Calculated properties

Within MACE-MPA-0 (machine-learned potential), ordered Ge₀.₅Si₁.₅C₃ (space group Cm) (-2% biaxial strain in the (001) plane) (remark: doubtful: it relaxed to a cell whose proportions differ from the given one's by over 8%) is found to have a cell volume per atom of 10 Å^3/atom. Within mBJ, Mg₂GeSiO₆ (space group R3) (remark: doubtful) is found to have a directionally averaged hole effective mass (harmonic mean) of 2.721 m0. Zn₄P₂S (space group P4/mmm) was studied in MACE-MPA-0 (machine-learned potential), where its formation energy per atom equals 0.0 eV atom⁻¹. Within DFT-PBEsol, Ti₂N₂O (space group Cmc2₁) is found to have a density of 2.863 g/cm³, an average nearest-neighbor distance of 1.840 Å, an a-axis length of 10.01 Å, a b of 5.978 Å, a unit-cell edge length c of 5.421 Å and an average distance from the Ti site to its 4 nearest neighbors of 1.877 Å. Within PET-OMAD-S (machine-learned potential), Y6ScGaN8 (space group P2/m) (+2.4% biaxial strain in the (001) plane, other dimensions held) is found to have a ΔE vs. the undeformed cell of 18.77 meV/atom and a mean in-plane stress σ∥ (positive = tensile) of 8.919 GPa. PtZnAl (space group F4̄3m) was studied in DFT-PBEsol, where its a-axis length equals 5.882 Å, its density equals 9.384 g/cm³ and its average nearest-neighbor distance equals 2.547 Å. Within revPBE, HfWN₂ (space group P6̄m2) (-0.8% uniaxial strain along [0001]) is found to have an electronic density of states near the Fermi level (within about 0.2 eV) of 0.318 states/eV per atom. alpha-quartz silicon dioxide (+1.2% uniaxial strain along [0001]) was studied in DFT-PBEsol, where its lowest zone-center optical phonon frequency (negative if imaginary) equals 119.0 cm⁻¹ and its mean high-frequency relative permittivity equals 2.470. In the lab, unstrained SiO2 (α-quartz, P3121) shows an electronic permittivity of 2.4. Within DFT (LDA), WMo4S10 (space group Cm) (+2% biaxial strain in the (100) plane) is found to have a calculated smallest direct gap of 1.272 eV. Experiment gives Mo0.8W0.2S2 (alloy, P63/mmc) an optical gap of 1.82 eV (monolayer, PL emission energy, photoluminescence). Au₂InScF₆ (space group Fm3̄m) was studied in DFT (LDA) (remark: doubtful: it includes the strain energy of another functional's geometry), where its formation energy per atom equals -2.1 eV atom⁻¹. ordered Mg₀.₂₅Zn₀.₇₅O (space group P3m1) (+2% uniaxial strain along [0001]) was studied in rigid-ion Morse (force field), where its ΔE vs. the undeformed cell equals 1.361 meV/atom and its uniaxial stress σ (positive in tension) equals 1.970 GPa. Within PET-OMAD-S (machine-learned potential), PbSi₃C₄ (space group P4̄3m) is found to have a G_Hill of 98.39 GPa, a polycrystalline Young's modulus (Hill) of 249.5 GPa, a highest Gamma-point phonon wavenumber of the calculated cell of 738.9 cm⁻¹ and an energy difference ΔE with respect to the Amm2 ordered configuration of -27.47 meV/atom. hexagonal molybdenum monophosphide (-2.4% biaxial strain in the (0001) plane, other dimensions held) was studied in DFT (LDA), where its lowest zone-center optical phonon frequency (negative if imaginary) equals 444.5 cm⁻¹. A two-dimensional (2D) nanosheet of TaMoS₄ (+4.5% biaxial strain in its plane) was studied in DFT-PBEsol, where its workfunction equals 6.1 eV. Within DFT-PBEsol, Sc₆InN₇ (space group C2/m) (remark: without LO-TO splitting) is found to have a maximum zone-center phonon frequency (no LO-TO splitting) of 623 cm⁻¹. CuO (space group P42/mmc) was studied in DFT-PBEsol, where its formation energy per atom equals -0.6 eV atom⁻¹. As measured, CuO (C2/c) has a formation enthalpy of -156.1 kJ/mol (from enthalpy of combustion of the metal). Sr2ZrRuO6 (space group I4/m) (+1% uniaxial strain along [001]) was studied in DFT-PBE, where its net magnetization equals 0.2 Bohr magnetons per atom. Within PBE+D3(BJ), TiVCl6 (space group P-31m) is found to have an a-axis length of 6.138 Å, a unit-cell edge length c of 5.751 Å, a density of 2.757 g/cm³, an average nearest-neighbor distance of 2.378 Å, a shortest Ti–neighbor distance in the first coordination shell of 2.376 Å and a distance from Ti to its farthest first-shell neighbor of 2.376 Å. Within DFT-PBE, Cs₂NaAuCl₆ (space group I4/mmm) (at 6 GPa) is found to have a directionally averaged hole effective mass (harmonic mean) of 3.784 m0. Ni₈CN (space group P4/mmm) was studied in MACE-MPA-0 (machine-learned potential), where its cell volume per atom equals 10 Å^3/atom. YScGaN₃ (space group Imm2) was studied in PET-OMAD-S (machine-learned potential), where its lowest zone-center optical phonon frequency (negative if imaginary) equals -161.5 cm⁻¹. Within SevenNet-l3i5 (machine-learned potential), Li₃Ta₂NbO₉ (space group P3̄m1) is found to have a lowest zone-center optical phonon frequency (negative if imaginary) of -195.2 cm⁻¹. Sn₂PbSi₂ (space group R3m) was studied in DFT-PBEsol, where its electronic density of states near the Fermi level (within about 0.2 eV) equals 0.113 states/eV per atom. Within DFT (LDA), GaAlO₃ (space group R3c) (-0.5% biaxial strain in the (0001) plane) is found to have a directionally averaged hole effective mass (harmonic mean) of 1.422 m0, a ΔE vs. the undeformed cell of 0.861 meV/atom and a mean in-plane stress σ∥ (positive = tensile) of -2.772 GPa. A two-dimensional (2D) nanosheet of GeSe (germanium monoselenide) (+1.5% biaxial strain in its plane) was studied in WC, where its conduction-band effective mass equals 0.23 m0. Within DFT (r2SCAN), tetragonal dimolybdenum nitride (remark: doubtful: it includes the strain energy of another functional's geometry) is found to have a formation energy per atom of -0.3 eV atom⁻¹. When it is measured, the formation enthalpy is -81.89 kJ/mol (powder, 298 K, combustion calorimetry). ordered MgS₀.₈Se₀.₂ (space group R3m) was studied in r2SCAN+D4, where its conduction-band effective mass equals 0.27 m0. Cd₃P₂ (tricadmium diphosphide) (space group Pn3̄m) was studied in PBE+rVV10L, where its formation energy per atom equals 0.2 eV atom⁻¹. As measured, Cd3P2 (P42/nmc) has a formation enthalpy of -27.4 kcal/mol (298 K). Within DFT-PBE, NbRe₃ (space group P4/mmm) (remark: doubtful: it includes the strain energy of another functional's geometry) is found to have a formation energy per atom of 0.0 eV atom⁻¹. SiC₇ (space group P4̄3m) (+2% biaxial strain in the (001) plane) was studied in DFT-PBEsol, where its cell volume per atom equals 7 Å^3/atom. Within rVV10, 2H-molybdenum(IV) telluride (+1.2% uniaxial strain along [1-100]) is found to have a directionally averaged hole effective mass (harmonic mean) of 1.358 m0, a ΔE vs. the undeformed cell of 1.187 meV/atom and a uniaxial stress σ (positive in tension) of 1.187 GPa. PtRuNi₂Si₄ (space group Pm) was studied in MACE-MPA-0 (machine-learned potential), where its lowest zone-center optical phonon frequency (negative if imaginary) equals 92.26 cm⁻¹.